AsCl₃ (P2₁2₁2₁), uniaxially strained by -2% along [001] | rev-vdW-DF2 | energy relative to the unstrained structure: 0.625 meV atom⁻¹ | uniaxial stress (tension positive): -0.350 GPa
Ti₃LaSi₄ (Pm), -3.6% biaxial strain parallel to (010) | MACE-MPA-0 (machine-learned potential) | energy relative to the unstrained structure: 29.80 meV atom⁻¹ | mean biaxial stress (tension positive): -7.840 GPa
ZrPN₃ (Amm2) | HSE06 | theoretical bandgap: 1.52 eV
Al3PAs2 (Imm2) | PET-OMAD-S (machine-learned potential) | frequency of the lowest Γ-point optical mode (negative values denote imaginary frequencies): 86.98 cm-1
PdPtGeSi (Pm) | PET-OMat-S (machine-learned potential) | Hill-averaged shear modulus G_H: 49.53 GPa | aggregate Young's modulus Y (VRH): 133.3 GPa
AlAuCaLi (F4̄3m) | SevenNet-l3i5 (machine-learned potential) | Hill-averaged shear modulus G_H: 13.10 GPa | aggregate Young's modulus Y (VRH): 36.19 GPa | single-crystal elastic constant C11: 64.90 GPa | single-crystal elastic constant C12: 43.83 GPa | single-crystal elastic constant C44: 15.15 GPa | VRH Poisson's ratio: 0.381
AgAu (P6̄m2) | vdW-DF | volume: 18.8 Å^3/atom
SnPbCs₂Cl₆ (P4/mmm) | HSE06@PBE (remark: doubtful: differences from other cells or methods may come from unequal k-meshes, smearings or other settings) | theoretical minimum direct band gap: 1.996 eV
ZnPbSSe (R3m) | GLLB-SC | directional harmonic mean hole mass ⟨1/m_h*⟩⁻¹: 0.682 m_0
elpasolite Cs2LiYCl6 (Fm-3m) | PBEsol | static relative permittivity: 9.9
Te (Pm-3m), at 4.5 GPa | PBEsol | DOS near E_F (about ±0.2 eV): 0.538 states/eV per atom
NiSi₂ (Fm3̄m), +3% biaxial strain parallel to (001) | GFN1-xTB (tight binding) | frequency of the lowest Γ-point optical mode (negative values denote imaginary frequencies): 134.3 cm-1
cubic perovskite TiSrO₃, -2.4% biaxial strain parallel to (110) | HSEsol | theoretical minimum direct band gap: 3.376 eV; vs observed: unstrained TiSrO3 (perovskite, Pm-3m): smallest direct gap 3.75 eV (ellipsometry)
Ga₂InAs₃ (I4̄m2), biaxially strained by +2.4% in the (001) plane, cell otherwise fixed | PBEsol (remark: without LO-TO splitting) | highest Γ-point phonon frequency: 236 cm-1
MnTe (Fm-3m) | LDA | volume: 20.5 Å^3/atom; vs observed: MnTe (P63/mmc): volume 26.62 Å³/atom (diffraction)
Cu₂Co₈TaTi (R3m), uniaxially strained by -1% along [0001] | PBE | DOS near E_F (about ±0.4 eV): 1.233 states/eV per atom | DOS spin polarization near E_F: -47.60 % | largest on-site spin moment: 0.994 μ_B
ScLuSi₂O₇ (C2) | MACE-MPA-0 (machine-learned potential) (remark: without LO-TO splitting) | highest Γ-point phonon frequency: 1064 cm-1
Ga₂CaS₄ (Cccm), uniaxially strained by -1.5% along [100] | PET-OMAD-S (machine-learned potential) | energy relative to the unstrained structure: 1.738 meV atom⁻¹ | uniaxial stress (tension positive): -1.728 GPa
MnHgTe₂ (Cm) | r2SCAN | volume: 33.4 Å^3/atom
ordered Ta₀.₂₅Nb₀.₇₅N (C2) | GW (G₀W₀@PBE) | theoretical minimum direct band gap: 0.938 eV
Na2ZnGe (Cmcm), +2.4% shear strain between [010] and [100] | PBE | mean nearest-neighbour (NN) spacing: 2.799 Å | minimum first-shell coordination distance d_min of Zn: 2.451 Å | first-shell Zn bond distance (max.): 2.759 Å
AlNbTiC (P3̄m1) | PET-OMAD-S (machine-learned potential) | volume: 14.0 Å^3/atom
HgInS (P4/mmm) | LDA | ρ: 7.437 g cm⁻³ | mean nearest-neighbour (NN) spacing: 2.690 Å | lattice parameter along the a axis: 3.667 Å | lattice parameter c: 5.768 Å | Hg-site bond length averaged over the 2 nearest neighbours: 2.593 Å
MnP-type FeAs (Pnma) | PBE | volume: 13.5 Å^3/atom; vs observed: volume 13.82 Å³/atom (diffraction)